First-principles data

With r²SCAN+rVV10, we obtain for La2BiAs in P4/mmm (under 1 GPa pressure) a density of states within about 0.2 eV of the Fermi energy of 0.068 states/eV per atom. Calculations on K2MnGeF6 in R-3 ((0001)-plane biaxial strain: +2%, cell clamped out of plane) with PET-OMat-S (machine-learned potential) yield an elastic strain energy of 5.045 meV per atom and a mean in-plane normal stress in the tension-positive convention of 2.358 GPa. With HSE12s, we obtain for PtSi4 in Ccce a density of states within about 0.2 eV of the Fermi energy of 0.061 states/eV per atom. With LDA, we obtain for KNaMnH6 in P4/nmm a net spin moment of 0.33 μB/atom. With LDA, we obtain for Mn3Pd7 in C2/m (magnetic ordering: ferromagnetic) (remark: doubtful: it includes the strain energy of another functional's geometry) a formation energy from the elements of -0.08 eV per atom. With r²SCAN, we obtain for AuSe in I4/m a density of states within about 0.2 eV of the Fermi energy of 0.273 states/eV per atom. With SevenNet-l3i5 (machine-learned potential), we obtain for PbCd3Se2S2 in P1 (ordering with P1 symmetry, 50% of pairs unlike) an atomic volume of 29.8 Å3/atom. As measured, Sr2NiTeO6 (C2/m) has a band gap of 3.97 eV (powder, diffuse reflectance). Calculations on Sr2NiTeO6 in Immm (UUD spin structure) with PBEsol+U yield a calculated energy band gap of 1.97 eV. Calculations on HfTi2Ni4Sb4 in Ama2 with PBEsol yield a calculated energy band gap of 0.51 eV. Calculations on Be2SSe in I-42d (-3% biaxial strain in the (100) plane) with PET-OMAD-S (machine-learned potential) yield an elastic strain energy of 13.42 meV per atom and a mean in-plane normal stress in the tension-positive convention of -4.861 GPa. With r²SCAN, we obtain for PtAg3 in Pm-3m a Poisson's ratio from the Hill-averaged bulk and shear moduli of 0.374, an isotropic aggregate VP of 3.791 km s⁻¹, a speed of sound (shear waves, polycrystal) of 1.702 km s⁻¹ and a Debye temperature from elastic wave velocities of 223.5 K. With r²SCAN, we obtain for cadmium metastannate in R-3c (+2% equibiaxial strain in (0001)) an atomic volume of 12.7 Å3/atom. With MACE-MPA-0 (machine-learned potential), we obtain for BeAg2SiTe3S in P1 a polycrystalline shear modulus in the Voigt-Reuss-Hill approximation of 15.58 GPa, a Young's modulus (Voigt–Reuss–Hill average) of 41.84 GPa, a Poisson's ratio from the Hill-averaged bulk and shear moduli of 0.343, an isotropic aggregate VP of 3.510 km s⁻¹, a speed of sound (shear waves, polycrystal) of 1.716 km s⁻¹ and a Debye temperature from elastic wave velocities of 193.2 K. With N12, we obtain for CoPtNi2Si5 in Imm2 a density of states within about 0.2 eV of the Fermi energy of 0.386 states/eV per atom. Calculations on YFe2Al2 in I4/mmm (without spin polarization) with LDA yield a calculated energy band gap of 0.00 eV. With PBEsol, we obtain for Al2STe2 in Imm2 a formation energy from the elements of -0.57 eV per atom. Calculations on Co2PtAl3 in Cmmm with MACE-MPA-0 (machine-learned potential) (remark: doubtful: it relaxed to a cell whose proportions differ from the given one's by over 8%) yield an atomic volume of 12.7 Å3/atom. Calculations on magnesium telluride in P42/mnm (uniaxial strain ε = +1% along [100]) with HSE06+BSE yield a median ħω of optical transitions of 4.385 eV. With r²SCAN, we obtain for ZrFeRhTl in F-43m a density of 11.49 g/cm^3, a mean nearest-neighbor separation of 2.773 angstrom, a unit-cell parameter a of 6.403 angstrom and an average nearest-neighbor distance at the 8-coordinate Tl site of 2.773 angstrom. With WC, we obtain for InGeTe2 in P4/mmm a density of states within about 0.4 eV of the Fermi energy of 0.402 states/eV per atom. With PET-OMat-S (machine-learned potential), we obtain for Ti3Sn in Pm-3m ((110)-plane biaxial strain: +2.4%, cell clamped out of plane) an elastic strain energy of 12.87 meV per atom and a mean in-plane normal stress in the tension-positive convention of 5.071 GPa. Calculations on SrAg2Te2 in P-3m1 with PBEsol yield a reciprocal of the direction-averaged inverse hole effective mass of 0.183 m_e. With r²SCAN, we obtain for La2Ru3CoPb4 in P-4m2 a density of 10.46 g/cm^3, a mean nearest-neighbor separation of 2.799 angstrom, a unit-cell parameter a of 4.565 angstrom, a lattice parameter c of 11.19 angstrom and an average nearest-neighbor distance at the 5-coordinate Pb site of 2.700 angstrom. Calculations on C22H18N2O2S4 in P21/c (at 2 GPa) with PET-OMAD-S+D3(BJ) (machine-learned potential) (remark: doubtful: it relaxed to a cell whose proportions differ from the given one's by over 8%; without LO-TO splitting) yield a top zone-centre optical mode of 3119 1/cm.